HfB12 (Fm-3m): theory against experiment

### Lattice constant a
| source | value | notes |
|---|---|---|
| r2SCAN meta-GGA | 7.372 Å | calculated |
| DFT (PBEsol) | 7.351 Å | calculated |
| lab | 7.377 Å | - |